Computed values

When the calcium cerium oxide CaCeO3 (#62) is calculated with DFT (r2SCAN), the compression modulus is 127 GPa.
When LiOH·H2O (#6) is calculated with r²SCAN+rVV10, the net magnetic moment μ is 0.0 μ_B/atom.
When Lu2B4O8(C2O4) (#2) is calculated with DD-r²SCANH with spin-orbit coupling, the theoretical VBM–CBM gap is 7.5 eV.
When HfNi2ZnAl4 intermetallic (#139) is calculated with DFT (r2SCAN), the volumetric mass density is 6.86 g cm⁻³, the energy relative to competing phases is 36 meV per atom, the E_coh is 4.47 eV per atom and the N(E_F) is 0.38 per eV per atom.
We ran r²SCAN+D4 on NO3Cl (#4) and found that its theoretical E_g^dir is 3.59 eV.
When AlSCl (P3m1) is calculated with r²SCAN+rVV10 (remark: without LO-TO splitting), the highest phonon wavenumber at q = 0 (without LO–TO splitting) is 582 1/cm.
When Mg(OH)2 (#31) is calculated with vdW-DF-cx, the average volume per atom is 9 Å3/atom. Experiment gives Mg(OH)2 (P-3m1) a volume of 8.15 Å³/atom (diffraction).
When NaCl (P63/mmc) is calculated with DFT (r2SCAN), the formation enthalpy is -2.0 eV per atom. When NaCl (phase not stated) is measured, the formation enthalpy is -411 kJ/mol, or -2.13 eV/atom (from Born-Haber cycle sum).
When ZnHfTeO6 (P-31c) is calculated with r²SCANh, the net magnetic moment μ is 0.0 μ_B/atom.
When the titanium iron silicide Ti3Fe9Si4 (#221) is calculated with DFT (r2SCAN), the average volume per atom is 11 Å3/atom.
We ran hybrid DFT (HSE06) on PrBi2O4Cl (P4/mmm) (remark: 4f levels left out) and found that its theoretical E_g^dir is 2.65 eV.
When the beryllium aluminum rhenium oxide BeAlReO6 (#113) is calculated with r²SCAN+rVV10, the theoretical VBM–CBM gap is 4.0 eV.
When the lanthanum rhodium telluride LaRhTe (#216) is calculated with DFT (r2SCAN), the average volume per atom is 26 Å3/atom.
We ran DFT (PBE) on ScGa2 intermetallic (#74) and found that its formation enthalpy is -0.6 eV per atom.
When Lu12Re3Ru4 intermetallic (#174) is calculated with DFT (r2SCAN), the volumetric mass density is 12.33 g cm⁻³, the energy relative to competing phases is 90 meV per atom, the E_coh is 5.54 eV per atom and the N(E_F) is 0.61 per eV per atom.
We ran DFT (r2SCAN) on the rubidium cobalt hydride Rb2CoH5 (#123) and found that its formation enthalpy is -0.2 eV per atom.
We ran DFT (r2SCAN) on the strontium magnesium germanide SrMg2Ge2 (#139) and found that its modulus of elasticity in shear is 38 GPa and its tensile modulus is 92 GPa.
When Mg3Cd4TeS6 (R3) is calculated with hybrid DFT (HSE06), the theoretical E_g^dir is 2.73 eV.
We ran r²SCAN+D4 on PBrCl2 (#62) and found that its wavenumber of the most intense Raman band in the region above 50 cm⁻¹ is 471 1/cm, its differential Raman cross-section per unit volume of the most intense peak above 50 cm⁻¹ is 248.5 10⁻⁹ per cm and steradian, its total Raman scattering efficiency above 50 cm⁻¹ (excluding LO modes) is 1235.6 10⁻⁹ per cm and steradian, its integrated intensity of the strongest Raman peak relative to the total above 50 cm⁻¹ (LO modes excluded) is 20 % and its highest Γ-point phonon frequency without LO–TO splitting is 490 1/cm.
When the palladium tin antimonide Pd2Sn3Sb (#160) is calculated with DFT (r2SCAN), the volumetric mass density is 8.30 g cm⁻³, the energy relative to competing phases is 43 meV per atom, the E_coh is 3.72 eV per atom and the N(E_F) is 0.42 per eV per atom.
When Cu4I3Br (#215) is calculated with r²SCAN+rVV10, the formation enthalpy is -0.2 eV per atom.
We ran DFT (PBE) on Nb2B3 (Cmcm) and found that its average volume per atom is 10 Å3/atom.
When the lutetium tantalum boride LuTa4B4 (#71) is calculated with DFT (PBE), the volumetric mass density is 13.37 g cm⁻³, the E_coh is 7.44 eV per atom and the N(E_F) is 0.59 per eV per atom.
When TbCuBe intermetallic (#74) is calculated with DFT (r2SCAN) (remark: 4f moments left out), the net magnetic moment μ is 0.0 μ_B/atom.